* GaBi (C2/m): r²SCAN+rVV10 elastic constant (C44) 2.8 GPa, elastic constant (C55) 4.9 GPa, elastic constant (C66) 9.3 GPa, elastic constant (C15) 7.6 GPa, elastic constant (C25) -0.8 GPa, elastic constant (C35) -6.9 GPa
* Rb2ZrSeS2 (Cmcm, no. 63): r²SCAN+rVV10 elastic constant (C11) 34.1 GPa, elastic constant (C12) 17.7 GPa, elastic constant (C13) 9.3 GPa, elastic constant (C22) 51.0 GPa, elastic constant (C23) 19.1 GPa, elastic constant (C33) 69.1 GPa
* Ti4RuRh3 (P4/mmm, no. 123): r2SCAN elastic constant (C11) 243 GPa, elastic constant (C12) 219 GPa, elastic constant (C13) 169 GPa, elastic constant (C33) 300 GPa, elastic constant (C44) 66.4 GPa, elastic constant (C66) 69.2 GPa
* Sr2LuNbO6 (P21/c): r2SCAN elastic constant (C44) 87.3 GPa, elastic constant (C55) 80.4 GPa, elastic constant (C66) 91.3 GPa, elastic constant (C15) -1.0 GPa, elastic constant (C25) 4.4 GPa, elastic constant (C35) -5.3 GPa
* BaIn2Ga4 (Immm, no. 71): r2SCAN elastic constant (C44) 26.2 GPa, elastic constant (C55) 38.1 GPa, elastic constant (C66) 30.3 GPa
* NZP-type SrZr4(PO4)6: r2SCAN elastic constant (C11) 103 GPa, elastic constant (C12) 13.5 GPa, elastic constant (C13) 57.7 GPa, elastic constant (C33) 143 GPa, elastic constant (C44) 62.5 GPa, elastic constant (C14) -13.5 GPa
* pyrochlore Tb2Ti2O7: r2SCAN elastic constant (C11) 364 GPa, elastic constant (C12) 129 GPa, elastic constant (C44) 108 GPa [measured: C11 = 349.7 GPa (single crystal, 300 K, resonant ultrasound spectroscopy), C12 = 134.5 GPa (single crystal, 300 K, resonant ultrasound spectroscopy), C44 = 97.25 GPa (single crystal, 300 K, resonant ultrasound spectroscopy)]
* MgMnSi (P4/nmm, no. 129): r2SCAN elastic constant (C11) 132 GPa, elastic constant (C12) 33.6 GPa, elastic constant (C13) 38.5 GPa, elastic constant (C33) 152 GPa, elastic constant (C44) 48.3 GPa, elastic constant (C66) 43.0 GPa
* Bi(SO3)F (P21/m, no. 11): r2SCAN (remark: elastically unstable) elastic constant (C44) 14.7 GPa, elastic constant (C55) 3.1 GPa, elastic constant (C66) -2.7 GPa, elastic constant (C15) 7.4 GPa, elastic constant (C25) 3.5 GPa, elastic constant (C35) 1.9 GPa
* Sr2Cu5Zn5 (Pmmm): r2SCAN elastic constant (C44) 28.5 GPa, elastic constant (C55) 37.4 GPa, elastic constant (C66) 44.4 GPa
* Sc2PtSi (Amm2, no. 38): r2SCAN elastic constant (C44) 41.7 GPa, elastic constant (C55) 83.0 GPa, elastic constant (C66) 84.3 GPa
* Ba3Al2P4 (Pnma, no. 62): r²SCAN+rVV10 elastic constant (C44) 26.4 GPa, elastic constant (C55) 30.8 GPa, elastic constant (C66) 23.0 GPa
* In6GaSn (P-1): r2SCAN elastic constant (C11) 51.6 GPa, elastic constant (C12) 37.2 GPa, elastic constant (C13) 39.2 GPa, elastic constant (C22) 60.7 GPa, elastic constant (C23) 36.3 GPa, elastic constant (C33) 51.9 GPa
* FeV(PO4)2F2 (P-1, no. 2): r²SCAN+U elastic constant (C11) 190 GPa, elastic constant (C12) 38.5 GPa, elastic constant (C13) 48.5 GPa, elastic constant (C22) 152 GPa, elastic constant (C23) 38.5 GPa, elastic constant (C33) 145 GPa
* Mg4Rh (I4/m): r2SCAN elastic constant (C16) 23.6 GPa
* La3Ga4Sn2 (C2/m, no. 12): r2SCAN elastic constant (C44) 38.4 GPa, elastic constant (C55) 35.2 GPa, elastic constant (C66) 71.2 GPa, elastic constant (C15) -8.6 GPa, elastic constant (C25) -1.1 GPa, elastic constant (C35) -18.4 GPa
* Ba4Mn3O10 (Cmce): r²SCAN+U elastic constant (C44) 60.4 GPa, elastic constant (C55) 58.5 GPa, elastic constant (C66) 48.6 GPa
* ordered Ga0.5Al1.5O3 (R-3, no. 148): r2SCAN elastic constant (C11) 475 GPa, elastic constant (C12) 171 GPa, elastic constant (C13) 126 GPa, elastic constant (C33) 468 GPa, elastic constant (C44) 129 GPa, elastic constant (C14) -21.7 GPa
* Rh2VSi (Cmcm): r2SCAN elastic constant (C44) 121 GPa, elastic constant (C55) 106 GPa, elastic constant (C66) 92.4 GPa
* Cs3Nb2S11 (P21/c, no. 14): r²SCAN+rVV10 elastic constant (C44) 5.6 GPa, elastic constant (C55) 7.9 GPa, elastic constant (C66) 4.2 GPa, elastic constant (C15) 0.6 GPa, elastic constant (C25) -1.6 GPa, elastic constant (C35) -3.5 GPa
* Mn2O3 (R-3, no. 148): r²SCAN+U elastic constant (C15) 2.7 GPa
* La4Ge5Si2 (P2/m, no. 10): r2SCAN elastic constant (C11) 114 GPa, elastic constant (C12) 54.6 GPa, elastic constant (C13) 39.7 GPa, elastic constant (C22) 138 GPa, elastic constant (C23) 52.8 GPa, elastic constant (C33) 120 GPa
* RhOF (Pmmn, no. 59): r²SCAN+rVV10 elastic constant (C44) 23.1 GPa, elastic constant (C55) 36.9 GPa, elastic constant (C66) 60.0 GPa
* La3Ni2Si4 (C2/m): r2SCAN elastic constant (C11) 155 GPa, elastic constant (C12) 66.6 GPa, elastic constant (C13) 53.0 GPa, elastic constant (C22) 161 GPa, elastic constant (C23) 67.4 GPa, elastic constant (C33) 161 GPa